Crystal; Symmetry; Functional; Result; experiment
TlPbBr3; Cmcm; r²SCAN; electronic permittivity 4.95; -
aluminium thiophosphate; No. 112; r²SCAN; "electronic permittivity 3.83; lowest optical vibration at Γ 52 cm⁻¹; highest vibration at Γ, with the longitudinal shift 599 cm⁻¹; mean frequency of the polar vibrations 310 cm⁻¹"; -
PbMgSe2; R-3m; r²SCAN; "electronic permittivity 9.31; lowest optical vibration 59 cm⁻¹; highest vibration at Γ, with the longitudinal shift 275 cm⁻¹; total width of the hyperbolic ranges 161 cm⁻¹"; -
Cs2ZrSnTe4; P2/c; r²SCAN; electronic permittivity 10.12; -
barium lithium fluoride; No. 221; HSE06; "electronic permittivity 2.43; lowest optical vibration at Γ 121 cm⁻¹; highest vibration at Γ, with the longitudinal shift 491 cm⁻¹"; -
CsTaB2O6; P-62m; r²SCAN; "electronic permittivity 3.28; lowest optical vibration at Γ 3 cm⁻¹; highest vibration at Γ, with the longitudinal shift 1584 cm⁻¹; mean frequency of the polar vibrations 22 cm⁻¹"; -
CdMgGeSe4; No. 62; r²SCAN; "electronic permittivity 6.69; lowest optical vibration at Γ 29 cm⁻¹; highest vibration at Γ, with the longitudinal shift 314 cm⁻¹"; -
SnZnK2Se4; No. 121; r²SCAN; "electronic permittivity 5.27; lowest optical vibration at Γ 75 cm⁻¹; highest vibration at Γ, with the longitudinal shift 261 cm⁻¹"; -
α-BIBO; No. 5; r²SCAN; "electronic permittivity 3.31; lowest optical vibration at Γ 134 cm⁻¹; highest vibration at Γ, with the longitudinal shift 1526 cm⁻¹"; electronic permittivity = 3.3 (monoclinic, single crystal, along c, 300 K, polarized IR reflectivity)
Na3YBr6; P21/c; r²SCAN; electronic permittivity 3.08; -
Na2Al2O7B2; No. 163; r²SCAN; electronic permittivity 2.40; -
NaAuF4; I4/mcm; r²SCAN; "electronic permittivity 2.48; lowest optical vibration 59 cm⁻¹; highest vibration at Γ, with the longitudinal shift 626 cm⁻¹; frequency of Na in step with its own copies 169 cm⁻¹"; -
neodymium dititanate; No. 2; r²SCAN; "electronic permittivity 5.18; lowest optical vibration at Γ 50 cm⁻¹; highest vibration at Γ, with the longitudinal shift 814 cm⁻¹; mean frequency of the polar vibrations 113 cm⁻¹"; -
Swarts reagent; No. 41; r²SCAN; "electronic permittivity 2.72; lowest optical vibration at Γ 26 cm⁻¹; highest vibration at Γ, with the longitudinal shift 607 cm⁻¹"; -
thallium monochloride; No. 63; r²SCAN; electronic permittivity 4.76; TlCl (phase not stated): electronic permittivity = 5 (at 5 K or lower)
Bi2Ge3O9; No. 176; r²SCAN; "electronic permittivity 3.73; lowest optical vibration at Γ 56 cm⁻¹; highest vibration at Γ, with the longitudinal shift 909 cm⁻¹"; -
LiAsTe2; No. 9; r²SCAN; electronic permittivity 18.98; -
galena (lead monosulfide); -; r²SCAN; "electronic permittivity 13.96; lowest optical vibration at Γ 41 cm⁻¹; highest vibration at Γ, with the longitudinal shift 221 cm⁻¹; mean frequency of the polar vibrations 41 cm⁻¹"; electronic permittivity = 17.2 (NaCl type, 300 K)
Al2O6C4; No. 12; r²SCAN; electronic permittivity 3.04; -
Sn3Se2Br2; No. 12; r²SCAN; electronic permittivity 10.91; -
β-B2O3; Cmc21; PBEsol; "electronic permittivity 3.04; lowest optical vibration at Γ 278 cm⁻¹; highest vibration at Γ, with the longitudinal shift 1513 cm⁻¹; width of negative permittivity between 770 and 1250 cm⁻¹ 114 cm⁻¹"; -
molybdomenite (lead(II) selenite); -; r²SCAN; electronic permittivity 4.43; -
ScSeI; No. 59; r²SCAN; electronic permittivity 6.05; -
BaGe2As2; P42mc; r²SCAN; "electronic permittivity 12.38; lowest optical vibration at Γ 48 cm⁻¹; highest vibration at Γ, with the longitudinal shift 272 cm⁻¹"; -
Cs2AsCl5; No. 107; r²SCAN; electronic permittivity 2.90; -
Tl2Rb3Cl5; No. 123; r²SCAN; electronic permittivity 3.39; -
PtP2H2; No. 14; r²SCAN; electronic permittivity 9.56; -
rhombohedral bismuth iron oxide; No. 161; PBE+U; "electronic permittivity 8.05; lowest optical vibration at Γ 79 cm⁻¹; highest vibration at Γ, with the longitudinal shift 595 cm⁻¹"; -
sodium borofluoride; No. 180; r²SCAN; electronic permittivity 1.64; -
BaCN2; R-3m; HSE06; "electronic permittivity 3.01; lowest optical vibration at Γ 158 cm⁻¹; highest vibration at Γ, with the longitudinal shift 2191 cm⁻¹"; -
ScGaN2; Pmc21; r²SCAN; electronic permittivity 5.94; -
MgO2; P63/mmc; HSE06; "electronic permittivity 2.74; lowest optical vibration at Γ 106 cm⁻¹; highest vibration at Γ, with the longitudinal shift 1042 cm⁻¹"; -